First-principles data

* trigonal dimagnesium silicate (Mg2SiO4) (P-3m1), biaxially strained by +1.5% in the (0001) plane: PET-OMat-S (machine-learned potential) cell volume per atom 11 Å³ per atom; vs lab value: unstrained Mg2SiO4 (Pnma): volume 10.34 Å³/atom (296 K, diffraction)
* monoclinic ScGaO3 (C2/m): DD-r2SCANH theoretical bandgap 5.1 eV
* Zr3InN (Pm-3m): r2SCAN ΔHf -1.0 eV per atom
* tetragonal Ba2CuZnO4 (P4/mmm): PBEsol ΔHf -1.8 eV per atom
* hexagonal Zr5MoN6 (P-6m2): r2SCAN+SOC DOS near EF (about ±0.4 eV) 0.410 states/eV per atom
* Sc2CoIn (P4/mmm): v2-sregTM DOS near EF (about ±0.2 eV) 0.454 states/eV per atom, average Fermi velocity 4.530 10⁵ m/s, degree of spin polarisation around EF 6.23 %, maximum local spin moment 1.298 μB
* orthorhombic LaScC (Pmmn): r2SCAN ΔHf -0.4 eV per atom
* orthorhombic Ta5Ru (Cmmm), uniaxial strain ∥ [100]: +3%: r2SCAN longest Ru bond length in the first coordination shell 2.879 Å, average Poisson strain -0.898 %